First-principles data

DFT-PBE gives Lu5Si3 [P6_3/mcm, #193] a formation energy of -0.7 eV/atom.

r2SCAN+D3 gives perovskite ErFeO3 a lattice constant a of 5.565 Å, a lattice constant b of 7.532 Å and a lattice constant c of 5.197 Å. Measurements on ErFeO3 (Pnma) find a = 5.582, b = 7.591, c = 5.263 Å (diffraction, on the paper's own axes).

DFT (r2SCAN) gives PbFCl-type SrClF a cohesive energy of 4.93 eV per atom.

r2SCANh predicts that orthorhombic NdGaO3 has a lattice constant a of 5.500 Å, a lattice constant b of 7.699 Å and a lattice constant c of 5.421 Å. Experimentally, NdGaO3 (Pnma) has a = 5.498 Å (295 K, X-ray Bond method, on the paper's own axes).

G0W0 from r2SCAN predicts that orthorhombic perovskite SrZrO3 [Pnma, #62] (on the r2SCAN structure) has a calculated band gap of 5.9 eV.

DFT (LDA) gives YAu2 [I4/mmm, #139] a lattice constant a of 3.647 Å and a lattice constant c of 8.854 Å. In experiments on it, a = 3.691, c = 8.959 Å (MoSi2 type).

optB86b-vdW gives GdScO3 [Pnma, #62] a formation energy of -3.7 eV/atom.

optB88-vdW predicts that HoMnO3 [P63cm] has an elastic constant C33 of 328 GPa, an elastic constant C44 of 93.9 GPa and an elastic constant C66 of 56.2 GPa.

r2SCAN0 gives sulvanite (Cu3VS4) (remark: the highest polar mode's) a TO phonon at Γ of 472 cm⁻¹.

r2SCAN+rVV10 predicts that ferroelectric SrBi2Nb2O9 has a lattice constant a of 24.743 Å, a lattice constant b of 5.546 Å and a lattice constant c of 5.546 Å. Experimentally, it has a = 25, b = 5.506, c = 5.506 Å (diffraction, on the paper's own axes).

r2SCAN+D3 gives rutile RuO2 (remark: the same as without the splitting, since it is a metal in r²SCAN+D3) a highest phonon at Γ with LO-TO splitting of 717 cm⁻¹.

DFT (LDA) predicts that CeCo3B2 [P6/mmm, #191] has a formation energy of -0.6 eV/atom.